With DFT-r2SCAN, we obtain for potassium yttrium tetrafluoride (KYF4) (space group P4/mmm) a density ρ of 3.731 g/cm3, an average nearest-neighbor distance of 2.354 Å, a lattice parameter a of 3.837 Å, a cell length c of 6.165 Å and an average distance from the K site to its 8 nearest neighbors of 2.647 Å. Experimentally, KYF4 (phase not stated) has a density of 3.6 g/cm³.

Calculations on intermetallic ZrIrZnIn (space group F-43m) (+2% [110] uniaxial strain) with AM05 yield a density of states N(E) averaged over approximately EF ± 0.2 eV of 0.212 states/eV per atom and an average electron speed at the Fermi level of 2.528 10⁵ m/s.

With DFT (LDA), we obtain for NiAsSe (space group Pmn21) an average volume per atom of 16.2 Å³ per atom. In experiments on NiAsSe (P213), the volume is 16.66 Å³/atom (diffraction).

With DFT-PBEsol, we obtain for rock-salt titanium monocarbide (space group Fm-3m) an average volume per atom of 9.9 Å³ per atom. In experiments on it, the volume is 10.13 Å³/atom (diffraction).

Calculations on intermetallic LaLiAuAg (space group R3m) (lattice parameters set to LaPdAuAg values) with DFT-HSE06 yield a density of states N(E) averaged over approximately EF ± 0.2 eV of 0.776 states/eV per atom and an average electron speed at the Fermi level of 3.089 10⁵ m/s.

With PBEsol+D3, we obtain for boron monoselenide (BSe) (space group R-3m) a calculated lowest direct bandgap of 2.858 eV.

Calculations on RbK2ReO4 (rubidium potassium rhenium oxide) (space group I-4) with SevenNet-0 (machine-learned potential) (remark: without LO-TO splitting) yield a highest Γ-point phonon frequency of 756 cm^-1.

With DFT-PBEsol, we obtain for Ag4Pt2GaGe (silver platinum gallium germanide) (space group P-6m2) a minimum optical phonon frequency ω_min at the Γ point (imaginary modes negative) of 53.37 cm^-1.

Calculations on Al2SSe2 (space group Imm2) with rev-vdW-DF2 yield an average volume per atom of 23.9 Å³ per atom.

With WC, we obtain for intermetallic Ca2Pt5AuAl4 (space group Cmmm) (+1.5% [001] uniaxial strain) a uniaxial normal stress (compression negative) of 3.237 GPa.

Calculations on AlGa3P2Sb2 (space group Cmm2) (+4.5% [001] uniaxial strain) with rVV10+SOC (remark: without LO-TO splitting) yield a highest Γ-point phonon frequency of 356 cm^-1.

Calculations on ordered In0.4Al0.6As (space group I-4m2) (pressurized to 2 GPa) with DFT-HSE06 (remark: without LO-TO splitting) yield a highest Γ-point phonon frequency of 388 cm^-1.

Calculations on Ga5AlSb6 (gallium aluminum antimonide) (space group C222) with DFT-r2SCAN yield a minimum optical phonon frequency ω_min at the Γ point (imaginary modes negative) of 57.90 cm^-1, an average lattice thermal conductivity at 300 K of 33.90 W/(m K) and an isotopically pure lattice thermal conductivity κ_pure at 300 K, averaged over x, y and z of 34.56 W/(m K).

Calculations on intermetallic ErMnCo4 (space group F-43m) with SevenNet-0 (machine-learned potential) yield a VRH shear modulus G of 30.69 GPa, a VRH-averaged elastic modulus E of 84.63 GPa, an elastic stiffness coefficient c11 of 142.3 GPa, an elastic stiffness coefficient c12 of 103.6 GPa, an elastic stiffness coefficient c44 of 41.76 GPa and a polycrystalline Poisson's ratio ν (Hill average) of 0.379.

Calculations on intermetallic Y3LuGa4 (space group Cm) with MACE-MPA-0 (machine-learned potential) yield a VRH shear modulus G of 34.85 GPa, a VRH-averaged elastic modulus E of 87.24 GPa, a max. Γ phonon freq. (computed cell) of 172.3 cm^-1, a polycrystalline Poisson's ratio ν (Hill average) of 0.252, a vL (polycrystal) of 4.081 km/s and a transverse elastic wave velocity in the polycrystal of 2.351 km/s.

With DFT-PBEsol, we obtain for Ge3C (space group P3m1) ((10-10) biaxial strain, ε = -2.4%) (remark: doubtful) a bulk resistivity × MFP, directional mean of 29.08 10⁻¹⁶ Ω m².